anatase-type ZrO2, at 12 GPa by DFT-r2SCAN → cell volume per atom 14 Å3/atom [observed: ZrO2 (P21/c) at ambient pressure: volume 11.73 Å³/atom (298 K, diffraction)]
RaCd2Sb2 (space group P-3m1), at 4 GPa by DFT-r2SCAN → cell volume per atom 31 Å3/atom
C2GeSi7 (space group R3m) by PET-OMAD-S (machine-learned potential) → cell volume per atom 16 Å3/atom
BeGaB (space group F-43m) by AM05 → cell volume per atom 10 Å3/atom